Task: estimate the DFT-PBE result for Hg₂PF (R3m).
Answer: volume 24.9 Å³ per atom

Q: What does DFT-PBEsol give for L10 GaMn (P4/mmm) (remark: not the ground state)?
A: The density of states within about 0.4 eV of the Fermi level is 1.373 states/eV per atom and the largest spin moment on one atom is 2.170 μB.

Task: estimate the DFT-PBEsol result for CdHgSnSe₄ (I4̄).
Answer: energy of formation -0.35 eV per atom

Task: estimate the GW (G0W0@PBE) result for BN (Fmm2) (+4.5% biaxial strain in the (010) plane).
Answer: calculated band gap 4.57 eV
When unstrained BN (hexagonal layered, P63/mmc) is measured, the band gap is 6.08 eV (two-photon excitation spectroscopy).

Q: What does BLYP give for ordered Mg₀.₅Zn₀.₅Te (R3m)?
A: The energy of formation is -0.76 eV per atom.

Q: What does DFT-r2SCAN give for Rb2Pd3Se4 (Fddd) (+1% uniaxial strain along [010], other dimensions held)?
A: The calculated band gap is 1.11 eV.

Q: What does DFT-r2SCAN give for LiGaSe2 (I-42d)?
A: The hole mass (harmonic mean over directions) is 0.458 m_e.

Task: estimate the DFT-PBE result for GaAl₂P₂As (Cm).
Answer: volume 21.7 Å³ per atom